When NiMn (Pm-3m) is measured, the volume is 13.23 Å³/atom (diffraction). Within PBE, CsCl-type NiMn is found to have a volume of 12.6 Å3/atom.